First-principles data

[DD-PBE0] tungsten aluminum oxide WAlO4 (C2/m, no. 12), Hf incorporated on the W sublattice, on 1 of 8 sublattice sites: computed maximum gap around the Fermi energy = 2.500 eV, computed energy of the lowest unoccupied state relative to the highest occupied state = 2.500 eV
[HSE06] Na2TlAs (P21/m): computed maximum gap around the Fermi energy = 0.548 eV, computed energy of the lowest unoccupied state relative to the highest occupied state = 0.548 eV
[r²SCAN] strontium indium tantalum oxide Sr2InTaO6 (C2/m, no. 12), neutral Sr-site vacancy, calculated in a cell of 30 atoms: computed maximum gap around the Fermi energy = 4.662 eV, computed energy of the lowest unoccupied state relative to the highest occupied state = 0.000 eV [experimental value: undoped Sr2InTaO6 (P21/c): band gap 3.84 eV (powder, diffuse reflectance)]
[HSE06] sodium yttrium thallium bromide Na2YTlBr6 (R3, no. 146), In incorporated on the Tl sublattice, on 1 of 4 sublattice sites: computed maximum gap around the Fermi energy = 4.351 eV, computed energy of the lowest unoccupied state relative to the highest occupied state = 4.351 eV
[HSE06] magnesium mercury zinc sulfide Mg2HgZn3S6 (Cm, no. 8): computed maximum gap around the Fermi energy = 2.793 eV, computed energy of the lowest unoccupied state relative to the highest occupied state = 2.793 eV
[PBEsol] Ge7 N16 Si5 (P1, no. 1): computed maximum gap around the Fermi energy = 3.221 eV, computed energy of the lowest unoccupied state relative to the highest occupied state = 3.221 eV
[r2SCANh] nevskite (BiSe) (P-3m1): computed maximum gap around the Fermi energy = 0.356 eV, computed energy of the lowest unoccupied state relative to the highest occupied state = 0.356 eV
[RS-DDH] scheelite-type barium molybdate: computed maximum gap around the Fermi energy = 6.717 eV, computed energy of the lowest unoccupied state relative to the highest occupied state = 6.717 eV [experimental value: band gap 4.43 eV (Urbach fit of absorption edge)]
[HSE06] C1 Si4 Sn1 (P3m1, no. 156), O incorporated on the C sublattice, on 1 of 4 sublattice sites: computed maximum gap around the Fermi energy = 0.403 eV, computed energy of the lowest unoccupied state relative to the highest occupied state = 0.403 eV
[DD-PBE0] CaMg5Se6 (C2/m): computed maximum gap around the Fermi energy = 3.259 eV, computed energy of the lowest unoccupied state relative to the highest occupied state = 3.259 eV
[HSE06] Cl3 H4 K1 Mn1 O2 (P-1, no. 2), neutral He interstitial, calculated in a cell of 44 atoms: computed maximum gap around the Fermi energy = 5.177 eV, computed energy of the lowest unoccupied state relative to the highest occupied state = 5.177 eV, total spin magnetic moment of the cell = 20 Bohr magnetons, maximum spin magnetic moment on a single atom = 4.590 Bohr magnetons
[rVV10] scandium gold oxide ScAu3O6 (P-1, no. 2): computed maximum gap around the Fermi energy = 0.986 eV, computed energy of the lowest unoccupied state relative to the highest occupied state = 0.986 eV
[DD-RSH-CAM] germanium disulfide (Fdd2, no. 43), Ti incorporated on the Ge sublattice (site 1 of 2), on 1 of 12 sublattice sites: computed maximum gap around the Fermi energy = 3.571 eV, computed energy of the lowest unoccupied state relative to the highest occupied state = 3.571 eV [experimental value: undoped GeS2 (phase not stated): band gap 3.4 eV]
[HSE06] barium terbium palladium oxide BaTb2PdO5 (P4/mbm, no. 127), neutral Pd antisite on the Ba site, calculated in a cell of 36 atoms: computed maximum gap around the Fermi energy = 1.746 eV, computed energy of the lowest unoccupied state relative to the highest occupied state = 0.000 eV, total spin magnetic moment of the cell = 50 Bohr magnetons, maximum spin magnetic moment on a single atom = 5.990 Bohr magnetons
[HISS] Pb7 S2 Se2 Te3 (P-1, no. 2): computed maximum gap around the Fermi energy = 0.979 eV, computed energy of the lowest unoccupied state relative to the highest occupied state = 0.979 eV
[r²SCAN] calcium lanthanum silver selenide CaLaAgSe3 (Cmcm, no. 63), neutral Se antisite on the Ag site, calculated in a cell of 36 atoms (remark: doubtful: the cell's symmetry or starting geometry may have kept it from a lower structure): computed maximum gap around the Fermi energy = 1.490 eV, computed energy of the lowest unoccupied state relative to the highest occupied state = 0.129 eV
[HSE03] TlGaO2 (Ima2), In substituting for Tl, 1 in 8: computed maximum gap around the Fermi energy = 2.368 eV, computed energy of the lowest unoccupied state relative to the highest occupied state = 2.368 eV
[HLE17] Al1 B4 N5 (Imm2, no. 44), As incorporated on the N sublattice (next to 3 B), on 1 of 25 sublattice sites: computed maximum gap around the Fermi energy = 3.734 eV, computed energy of the lowest unoccupied state relative to the highest occupied state = 3.734 eV
[PBE0] B2 Bi1 F1 O4 (P32, no. 145): computed maximum gap around the Fermi energy = 6.771 eV, computed energy of the lowest unoccupied state relative to the highest occupied state = 6.771 eV [experimental value: band gap 4.43 eV (powder, 295 K, UV-Vis diffuse reflectance)]
[HSE06] Ruddlesden-Popper Sr3Mn2O7, neutral Mn-site vacancy, calculated in a cell of 48 atoms (remark: not the ground state): computed maximum gap around the Fermi energy = 0.456 eV, computed energy of the lowest unoccupied state relative to the highest occupied state = 0.295 eV, total spin magnetic moment of the cell = 17 Bohr magnetons, maximum spin magnetic moment on a single atom = 2.671 Bohr magnetons
[HISS] hafnium titanium sulfide Hf2TiS6, neutral S antisite on the Hf site in a sheet, calculated in a cell of 36 atoms: computed maximum gap around the Fermi energy = 2.304 eV, computed energy of the lowest unoccupied state relative to the highest occupied state = 2.304 eV
[rVV10] Mo4 S3 Se2 Te3 (Pm, no. 6), neutral S antisite on the Te site (site 3 of 3), calculated in a cell of 24 atoms: computed maximum gap around the Fermi energy = 0.666 eV, computed energy of the lowest unoccupied state relative to the highest occupied state = 0.666 eV
[HSE06] Mo4 S1 Se3 Te4 (P1, no. 1), neutral Mo-site vacancy (next to 2 S, 2 Se and 2 Te), calculated in a cell of 24 atoms: computed maximum gap around the Fermi energy = 0.430 eV, computed energy of the lowest unoccupied state relative to the highest occupied state = 0.430 eV
[HSE06] yttrium fluoroselenide (P4/nmm, no. 129), neutral Se-site vacancy, calculated in a cell of 24 atoms: computed maximum gap around the Fermi energy = 1.785 eV, computed energy of the lowest unoccupied state relative to the highest occupied state = 0.000 eV